Computed values

Task: estimate the PBEsol result for hexagonal U-Hg compound UHg₂ (P6/mmm, No. 191).
Answer: average volume per atom 21.9 Å^3/atom
When it is measured, the volume is 23.00 Å³/atom (diffraction).

Task: estimate the PET-MAD-S 1.6 (machine-learned potential) result for tetragonal Ag-In-Sn compound Ag₂In₂Sn (P4/mbm, No. 127) (remark: doubtful: it relaxed to a cell whose proportions differ from the given one's by over 8%).
Answer: average volume per atom 22.0 Å^3/atom

Task: estimate the r2SCAN result for orthorhombic MgHg₄S₄Se (Imm2, No. 44).
Answer: average volume per atom 26.0 Å^3/atom

Task: estimate the r2SCAN+rVV10 result for tetragonal Mo-Cr compound Mo₈Cr (I4/mmm, No. 139).
Answer: average volume per atom 15.1 Å^3/atom

Q: What does r2SCAN give for tetragonal Ta-Nb-Cr-Ru compound TaNbCrRu (P4mm, No. 99)?
A: The average volume per atom is 15.2 Å^3/atom.

Task: estimate the PET-OMat-S (machine-learned potential) result for monoclinic Pd-Au compound Pd₅Au (C2/m, No. 12).
Answer: average volume per atom 15.7 Å^3/atom

Task: estimate the EAM (force field) result for monoclinic W-Mo compound W₂Mo₉ (C2/m, No. 12).
Answer: average volume per atom 15.7 Å^3/atom

Q: What does rVV10 give for TaCoTe2 (P21/c)?
A: The average volume per atom is 23.3 Å^3/atom.
As measured, it has a volume of 22.21 Å³/atom (298 K, diffraction).

Task: estimate the PET-MAD-S 1.6+D3(BJ) (machine-learned potential) result for Al2B4N5P (R3).
Answer: average volume per atom 11.0 Å^3/atom

Q: What does PBEsol give for MgPdGa (P-62m)?
A: The average volume per atom is 16.0 Å^3/atom.

Task: estimate the r2SCAN+rVV10 result for rhombohedral Bi₂SSe₂ (R3m, No. 160).
Answer: average volume per atom 28.0 Å^3/atom

Task: estimate the r2SCAN result for orthorhombic cesium platinum telluride Cs₂Pt₃Te₄ (Fmmm, No. 69).
Answer: average volume per atom 34.7 Å^3/atom

Q: What does PET-OMAD-S+D3(BJ) (machine-learned potential) give for rhombohedral cesium magnesium arsenide Cs₄MgAs₂ (R-3m, No. 166)?
A: The average volume per atom is 43.7 Å^3/atom.

Task: estimate the r2SCAN result for HfTiNi (Pnma).
Answer: average volume per atom 16.4 Å^3/atom

Task: estimate the r2SCAN result for monoclinic Ni-Au-Cu-Pb compound Ni₂AuCuPb₄ (P2/m, No. 10).
Answer: average volume per atom 20.7 Å^3/atom

Q: What does r2SCAN give for orthorhombic scandium telluride Sc₂Te₃ (Fddd, No. 70)?
A: The average volume per atom is 30.4 Å^3/atom.
In the lab, it shows a volume of 29.41 Å³/atom (298 K, diffraction).